Calculated properties

| formula | space group | system | functional | average volume per atom [Å³ per atom] | experiment |
|---|---|---|---|---|---|
| SiSe2 | Pa-3, no. 205 | - | DFT (LDA) | 18.8 | SiSe2 (Ibam): volume 28.25 Å³/atom (diffraction) |
| KScNb2O6 | Amm2, no. 38 | - | SevenNet-0 (machine-learned potential) | 13.4 | - |
| BaFe2P2 | I4/mmm, no. 139 | biaxially strained by -3% in the (100) plane | PET-OMat-S (machine-learned potential) | 17.3 | unstrained BaFe2P2 (I4/mmm): volume 18.35 Å³/atom (diffraction) |
| ordered Si0.5Ge0.5 | Imm2, no. 44 | ε_[100] = -0.8%, uniaxial | PET-MAD-S 1.6 (machine-learned potential) | 21.3 | - |
| Mn2OF5 | Pc, no. 7 | - | PBE+U | 12.7 | - |
| InGaPAs | R3m, no. 160 | ε_[0001] = -0.75%, uniaxial | PET-OMat-S (machine-learned potential) | 25.1 | - |
| CaCr2O4 | Pnma, no. 62 | - | PBE+U | 10.7 | volume 10.23 Å³/atom (diffraction) |
| trigonal PtBi2 | P31m, no. 157 | biaxially strained by -3% in the (0001) plane | DFT (r2SCAN) | 26.3 | unstrained PtBi2 (Pa-3): volume 25.09 Å³/atom (diffraction) |
| Ca2ScTaO6 | P4/mmm | - | vdW-DF-cx | 12.8 | - |
| AuIn | P4/mmm, no. 123 | initial space group Cmmm | PET-OMat-S (machine-learned potential) | 21.4 | - |
| HfGeO4 | Cmmm | -0.8% biaxial strain in the (010) plane | MACE-MPA-0 (machine-learned potential) | 11.0 | unstrained HfGeO4 (I41/a): volume 10.34 Å³/atom (diffraction) |
| Li6CuGa | P-6m2, no. 187 | - | optB88-vdW | 15.9 | - |
| Li2HfMoO4 | P-6m2, no. 187 | - | DFT-PBEsol | 9.6 | - |
| B4PN3 | P-43m, no. 215 | - | PBE+D3(BJ) | 7.3 | - |
| ordered Ge0.8Si0.2 | Imma, no. 74 | biaxially strained by -1% in the (010) plane | SevenNet-l3i5 (machine-learned potential) | 22.7 | - |
| Rb2MnS2 | Ibam, no. 72 | - | DFT-PBEsol | 28.4 | volume 29.44 Å³/atom (diffraction) |